Computed values

PBEsol gives ordered Ga0.75Al0.25N (Amm2) (+2% uniaxial strain along [010]) a volume of 11.2 Å³ per atom. EAM (force field) predicts that L12 MgAg3 (+1% biaxial strain in the (001) plane) has a volume of 18.2 Å³ per atom. Experimentally, unstrained MgAg3 (Pm-3m) has a volume of 17.34 Å³/atom (diffraction). PET-OMAD-S (machine-learned potential) gives Cd3TeS2 (Cmc21) (+1.2% uniaxial strain along [100]) a volume of 27.6 Å³ per atom. PBE predicts that SrPbTi2O6 (Fm-3m) (+0.75% uniaxial strain along [111]) has a volume of 12.4 Å³ per atom. r²SCAN+rVV10 predicts that As2Te3 (C2/m) has a volume of 29.2 Å³ per atom. In the lab, it shows a volume of 28.35 Å³/atom (300 K, diffraction). PET-OMAD-S (machine-learned potential) predicts that B7N6P (I-4m2) has a volume of 6.5 Å³ per atom. MEAM (force field) gives PtCu (P4/mmm) a volume of 13.5 Å³ per atom. SevenNet-0 (machine-learned potential) gives Ga3AlPAs3 (Pm) a volume of 22.9 Å³ per atom. PBE gives ScCuSi (P-62m) a volume of 15.7 Å³ per atom. PBE predicts that HfNb3O8 (Immm) (+1.2% biaxial strain in the (010) plane) has a volume of 12.4 Å³ per atom. WC predicts that Mg2CdZnO4 (P3m1) (+2% biaxial strain in the (11-20) plane) has a volume of 13.2 Å³ per atom. PBE+U predicts that α-V2O5 (at 5 GPa) has a volume of 12.2 Å³ per atom. Experiment gives V2O5 (Pmmn) at ambient pressure a volume of 12.65 Å³/atom (diffraction). Tersoff (force field) gives ordered Ge0.875Si0.125 (P3m1) (+1% biaxial strain in the (0001) plane) a volume of 22.6 Å³ per atom. PBEsol predicts that ordered Si0.5Sn0.5 (Fmmm) has a volume of 28.1 Å³ per atom. PBE gives body-centered cubic Ta a volume of 18.2 Å³ per atom. Measurements on it find a volume of 18.06 Å³/atom (diffraction). PBE gives L21 AuAgZn2 a volume of 16.1 Å³ per atom. Experiment gives it a volume of 15.60 Å³/atom (diffraction). WC gives AlB2-type YB2 (P6/mmm) a volume of 11.8 Å³ per atom. Measurements on YB2 (P6/mmm) find a volume of 12.12 Å³/atom (diffraction). MACE-MPA-0 (machine-learned potential) predicts that GeSnSTe (R3m) has a volume of 27.4 Å³ per atom. PET-OMat-S (machine-learned potential) predicts that Ru5Pt (P-6m2) has a volume of 14.1 Å³ per atom. PBEsol gives Ni3Cu3Sn2 (R3m) (at 3 GPa) a volume of 12.8 Å³ per atom. RPBE gives SrCaAl4Si4 (P2/m) a volume of 22.4 Å³ per atom. MACE-MPA-0 (machine-learned potential) predicts that Pb2ZrHfO6 (P4mm) (+1% biaxial strain in the (001) plane) has a volume of 15.0 Å³ per atom. SevenNet-0 (machine-learned potential) gives Ni4CuIn5 (P4/m) a volume of 15.8 Å³ per atom. PBE+U predicts that Sr2MnGa2O6 (Cmce) has a volume of 16.2 Å³ per atom. LDA predicts that MgCoNi2C (P4/mmm) has a volume of 10.3 Å³ per atom. PBE predicts that Mg2ZrTiO6 (P4/mmm) has a volume of 12.6 Å³ per atom. PET-OMat-S (machine-learned potential) predicts that ordered GaAs0.8Sb0.2 (Cm) (+1.5% uniaxial strain along [010]) has a volume of 25.2 Å³ per atom. MACE-MPA-0 (machine-learned potential) gives CuInO2 (P4mm) a volume of 13.4 Å³ per atom. In the lab, CuInO2 (R-3m) shows a volume of 13.60 Å³/atom (diffraction). GFN1-xTB (tight binding) gives GaB5N4P2 (Amm2) (at 1.5 GPa) a volume of 11.8 Å³ per atom. rev-vdW-DF2 gives TaSnPtS6 (P3m1) (-3% uniaxial strain along [1-100]) a volume of 20.2 Å³ per atom. optB88-vdW predicts that ZrC (R3m) has a volume of 13.5 Å³ per atom. In the lab, ZrC (Fm-3m) shows a volume of 12.98 Å³/atom (298 K, diffraction). PET-OMat-S (machine-learned potential) gives BaSrHf2O6 (P4/mmm) (+1% biaxial strain in the (100) plane) a volume of 14.7 Å³ per atom.